Q: What does PBEsol give for Fe3Ni2 (C2/m) (-0.75% uniaxial strain along [001])?
A: The density of electronic states g(E) within roughly 0.2 eV on either side of the Fermi level is 1.105 states/eV per atom, the spin polarization near EF is -43.65 %, the largest local magnetic moment (spin contribution) is 2.495 μ_B, the strain energy Es is 0.825 meV/atom and the axial stress under uniaxial loading (tensile positive) is -2.633 GPa.
Experimentally, unstrained Fe0.6Ni0.4 (alloy, Fm-3m) has an ordered moment of 2.44 μB (polycrystal, for Fe, 298 K, disordered, neutron scattering).

Q: What does PBEsol give for rhombohedral VHfCN (R3m) (under biaxial strain of -1% in the (0001) plane)?
A: The density of electronic states g(E) within roughly 0.2 eV on either side of the Fermi level is 0.416 states/eV per atom, the Fermi-surface average of vF is 4.228 10⁵ m/s, the strain energy Es is 3.781 meV/atom and the average in-plane stress (σxx + σyy)/2 (tensile > 0) is -5.977 GPa.

Task: estimate the GW (G₀W₀@PBE) result for h-BN (P63/mmc) (-0.8% uniaxial strain along [11-20]).
Answer: computed smallest direct gap 5.138 eV
Experiment gives BN (hexagonal layered, P63/mmc) a smallest direct gap of 6.36 eV (film, 300 K, photocurrent excitation spectroscopy).

Q: What does PBE give for trigonal TiMo2 (P-3m1) (remark: doubtful)?
A: The Fermi-surface average of vF is 3.745 10⁵ m/s.

Q: What does PET-OMat-S (machine-learned potential) give for rhombohedral RbAuC2N2 (R-3) (under biaxial strain of -0.8% in the (0001) plane)?
A: The mean atomic volume is 27.3 Å^3/atom.
In the lab, unstrained RbAuC2N2 (C2/c) shows a volume of 22.07 Å³/atom (diffraction).

Task: estimate the PBE result for Hf2Zr5N7 (C2/m).
Answer: computed Eg 0.00 eV

Q: What does LDA give for trigonal Sn2Ga2Te5 (P-3m1) (remark: doubtful: it includes the strain energy of another functional's geometry)?
A: The formation energy from the elements is -0.14 eV/atom.

Q: What does LDA give for rhombohedral GaAl4N5 (R3m)?
A: The CBM effective mass is 0.37 mₑ.

Task: estimate the SevenNet-0 (machine-learned potential) result for rhombohedral NaScF4 (R-3m).
Answer: incompressibility 61 GPa

Q: What does SevenNet-0 (machine-learned potential) give for tetragonal Pb2HfTiO6 (P4/mmm) (under an applied pressure of 1.5 GPa)?
A: The mean atomic volume is 13.4 Å^3/atom.

Q: What does PBEsol give for Sr2TiSnO6 (P4/mmm) (at 7.5 GPa)?
A: The computed smallest direct gap is 3.183 eV.

Task: estimate the r2SCAN result for cubic K2SeBr6 (Fm-3m).
Answer: mean atomic volume 32.1 Å^3/atom
Experiment gives it a volume of 30.91 Å³/atom (diffraction).

Q: What does rigid-ion Morse (force field) give for monoclinic TiSi2O6 (C2) (under biaxial strain of -1.6% in the (001) plane)?
A: The strain energy Es is 1.568 meV/atom and the average in-plane stress (σxx + σyy)/2 (tensile > 0) is -1.140 GPa.

Q: What does SevenNet-l3i5 (machine-learned potential) give for orthorhombic Ag6GaSb (Pmm2) (-2.25% [100] uniaxial strain)?
A: The mean atomic volume is 18.9 Å^3/atom.

Task: estimate the PBE+U result for monoclinic CoAs3O9 (Cc).
Answer: largest local magnetic moment (spin contribution) 3.120 μ_B

Q: What does PET-OMat-S (machine-learned potential) give for trigonal CoNi3Si2 (P-3m1) (remark: without LO-TO splitting)?
A: The top zone-centre optical mode is 397 cm^-1.